DFT results

Sc2ZrAs2SeS [No. 47], 1 + 1 superlattice by MACE-MPA-0 (machine-learned potential) → E_form -1.3 eV atom⁻¹
Pd2GeSi [Pmc21] by DFT-PBEsol (remark: doubtful: it includes the strain energy of another functional's geometry) → E_form -0.5 eV atom⁻¹
NaTaO3 [Amm2] by DFT-r2SCAN → E_form -2.9 eV atom⁻¹ [experiment: NaTaO3 (orthorhombic perovskite, Pnma): formation enthalpy = -1378 kJ/mol (powder, 298 K, oxide melt solution calorimetry with thermochemical cycle)]
TaNbMo2S8 [No. 6], 1 + 1 superlattice by r²SCAN+D3(BJ) → E_form -1.2 eV atom⁻¹
NbMoSe4 [No. 187] by PBE+D3(BJ) → E_form -0.8 eV atom⁻¹
InGaSeTe, sheet by PBE+D3(BJ) → E_form -0.3 eV atom⁻¹
SrPdPt [No. 74], 1 + 1 superlattice by DFT-PBE → E_form -0.7 eV atom⁻¹
Sn2Ge2TeSSe2 [Pm], 1 + 1 superlattice by rev-vdW-DF2 → E_form -0.3 eV atom⁻¹
TaC (tantalum carbide) [No. 186] by WC (remark: doubtful: it includes the strain energy of another functional's geometry) → E_form -0.1 eV atom⁻¹ [experiment: TaC (Fm-3m): formation enthalpy = -146.4 kJ/mol (single crystal, 298 K)]
frankdicksonite (barium fluoride) by PET-MAD-S 1.6+D3(BJ) (machine-learned potential) → E_form -4.3 eV atom⁻¹ [experiment: formation enthalpy = -1207.1 kJ/mol (298 K)]
TaTiRu2Rh2Co2 [Pmmm], 1 + 1 superlattice by DFT (LDA) (remark: doubtful: it includes the strain energy of another functional's geometry) → E_form -0.4 eV atom⁻¹
hexagonal iron telluride [No. 194] by DFT-PBE (remark: doubtful: it includes the strain energy of another functional's geometry) → E_form 0.1 eV atom⁻¹